{"formula": "tetragonal PdRuHfSi2", "sg": "I-4m2", "xc": "GGA-PBEsol", "electronic density of states near the Fermi level (within about 0.2 eV) [states/eV per atom]": 0.395, "Hill-averaged shear modulus G_H [GPa]": 87.02, "modulus of elasticity (Hill average) [GPa]": 228.2, "stiffness matrix element C11 [GPa]": 295.4, "stiffness matrix element C12 [GPa]": 158.7, "stiffness matrix element C13 [GPa]": 140.1}
{"formula": "Nb", "case": "under 12 GPa pressure", "xc": "r²SCAN", "electronic density of states near the Fermi level (within about 0.2 eV) [states/eV per atom]": 1.369, "average Fermi velocity [10⁵ m/s]": 6.195, "Drude ħω_p (rms average over x, y and z) [eV]": 9.837, "ρ × λ (directional average) [10⁻¹⁶ Ω m²]": 3.779, "measured": "Nb (Im-3m) at ambient pressure: plasma energy 7.21 eV (from infrared Drude fit, optical), product of resistivity and mean free path 3.7 10⁻¹⁶ Ω m² (the empirical constant of Goodman and Kuhn)"}
{"formula": "tetragonal CuIr", "sg": "P4/mmm", "xc": "GGA-PBE", "electronic density of states near the Fermi level (within about 0.2 eV) [states/eV per atom]": 1.570, "average Fermi velocity [10⁵ m/s]": 3.376}
{"formula": "orthorhombic Ag2Mo", "sg": "Immm", "case": "with the lattice vectors of MoPt2", "xc": "r²SCAN", "electronic density of states near the Fermi level (within about 0.2 eV) [states/eV per atom]": 0.689, "average Fermi velocity [10⁵ m/s]": 3.867, "spin polarization ratio near the Fermi energy [%]": 39.20, "largest atomic spin magnetic moment [μB]": 0.846}
{"formula": "hexagonal NbTiN2", "sg": "P-6m2", "case": "with the lattice vectors of TiMoN2", "xc": "GGA-PBEsol", "electronic density of states near the Fermi level (within about 0.2 eV) [states/eV per atom]": 0.571, "average Fermi velocity [10⁵ m/s]": 2.614, "Drude ħω_p (rms average over x, y and z) [eV]": 3.640, "intraband plasma frequency ω_p (E ∥ ab) [eV]": 3.955, "c-axis Drude plasma frequency [eV]": 2.911, "ρ × λ (directional average) [10⁻¹⁶ Ω m²]": 11.73, "measured": "Ti0.5Nb0.5N (alloy, Fm-3m): plasma energy 8.57 eV (film, ellipsometry)"}
{"formula": "diamond-cubic Ge", "sg": "Fd-3m", "case": "at 3 GPa", "xc": "GGA-PBE", "electronic density of states near the Fermi level (within about 0.2 eV) [states/eV per atom]": 0.014}
{"formula": "hexagonal close-packed Os", "case": "[0001], [1-100] shear strain component = +0.75%", "xc": "GGA-PBEsol", "electronic density of states near the Fermi level (within about 0.2 eV) [states/eV per atom]": 0.588, "average Fermi velocity [10⁵ m/s]": 8.010, "Drude ħω_p (rms average over x, y and z) [eV]": 8.588, "ρ × λ (directional average) [10⁻¹⁶ Ω m²]": 5.482, "energy relative to the unstrained structure [meV atom⁻¹]": 0.665, "τ [GPa]": 2.047}
{"formula": "tetragonal Cd3V", "sg": "I4/mmm", "case": "with the lattice vectors of VAl3", "xc": "LDA", "electronic density of states near the Fermi level (within about 0.2 eV) [states/eV per atom]": 0.907, "average Fermi velocity [10⁵ m/s]": 2.729, "spin polarization ratio near the Fermi energy [%]": -4.79, "largest atomic spin magnetic moment [μB]": 0.992}
{"formula": "CaCu5-type Cu5La", "xc": "LDA", "electronic density of states near the Fermi level (within about 0.2 eV) [states/eV per atom]": 0.658}
{"formula": "trigonal CuPdAuIn", "sg": "P3m1", "case": "with the lattice vectors of InAuPdSn", "xc": "GGA-PBE", "electronic density of states near the Fermi level (within about 0.2 eV) [states/eV per atom]": 0.358, "average Fermi velocity [10⁵ m/s]": 7.396}
{"formula": "B2 RuTi", "xc": "GGA-PBE", "electronic density of states near the Fermi level (within about 0.2 eV) [states/eV per atom]": 0.259, "average Fermi velocity [10⁵ m/s]": 7.054, "Drude ħω_p (rms average over x, y and z) [eV]": 4.741, "ρ × λ (directional average) [10⁻¹⁶ Ω m²]": 15.35}
{"formula": "cubic ZnMg2", "sg": "Fm-3m", "xc": "LDA", "electronic density of states near the Fermi level (within about 0.2 eV) [states/eV per atom]": 0.469, "average Fermi velocity [10⁵ m/s]": 9.277, "Drude ħω_p (rms average over x, y and z) [eV]": 7.510, "ρ × λ (directional average) [10⁻¹⁶ Ω m²]": 8.955}